DFT results

At the DFT (LDA) level, HgAg<sub>2</sub>SiSTe<sub>3</sub> (space group Cm) shows a V/N of 27 Å³/atom.
At the MACE-MPA-0 (machine-learned potential) level, ErZrCo2 (space group Fm-3m) (+3% biaxial strain in the (110) plane) shows a V/N of 18 Å³/atom.
At the PET-OMAD-S (machine-learned potential) level, Pb<sub>3</sub>Mg<sub>2</sub>S<sub>3</sub>Se<sub>2</sub> (space group Imm2) shows a V/N of 24 Å³/atom.
At the DFT (r2SCAN) level, Rb2CaMgAs2 (space group P-4m2) shows a V/N of 32 Å³/atom.
At the DFT-PBEsol level, MoTi<sub>2</sub>Zr<sub>2</sub>C<sub>4</sub> (space group Cm) (ε<sub>biax</sub> = -4.5% in the (001) plane) shows a V/N of 11 Å³/atom.
At the DFT (r2SCAN) level, PdFeS<sub>2</sub> (space group P-6m2) shows a V/N of 16 Å³/atom.
At the DFT-PBEsol level, AgNpCsS<sub>3</sub> (space group Cmcm) shows a V/N of 26 Å³/atom. Experimentally, it has a volume of 26.86 Å³/atom (100 K, diffraction).
At the hybrid DFT (HSE06) level, Pd<sub>2</sub>ZrMg (space group P4/mmm) shows a V/N of 18 Å³/atom.
According to DFT (r2SCAN), Ge<sub>3</sub>Sn<sub>3</sub>C<sub>4</sub> (space group R3m) has a V/N of 17 Å³/atom.
At the r²SCAN+rVV10 level, Ti<sub>2</sub>SnSSe<sub>5</sub> (space group P3m1) shows a V/N of 23 Å³/atom.
At the rev-vdW-DF2 level, MoS2 (space group P-6m2) shows a V/N of 18 Å³/atom. Experiment gives MoS2 (R3m) a volume of 17.61 Å³/atom (diffraction).
At the DFT (r2SCAN) level, copper(II) molybdate-III (space group P-1) (remark: not the ground state) shows a V/N of 11 Å³/atom. Measurements on it find a volume of 11.13 Å³/atom (diffraction).
According to MS-B86bl, Al<sub>3</sub>Pd<sub>2</sub> (space group P6<sub>3</sub>/mmc) (at a pressure of 6 GPa) has a V/N of 16 Å³/atom.
At the DFT-PBEsol level, SrH<sub>4</sub>O<sub>2</sub>Br<sub>2</sub> (space group C2/m) shows a V/N of 21 Å³/atom.
According to DFT-PBEsol, NiW<sub>4</sub> (space group I4/m) (ε<sub>biax</sub> = -2% in the (001) plane) has a V/N of 15 Å³/atom.
At the BEEF-vdW level, ScCuS<sub>2</sub> (space group I-42d) shows a V/N of 22 Å³/atom. As measured, ScCuS2 (P3m1) has a volume of 18.40 Å³/atom (diffraction).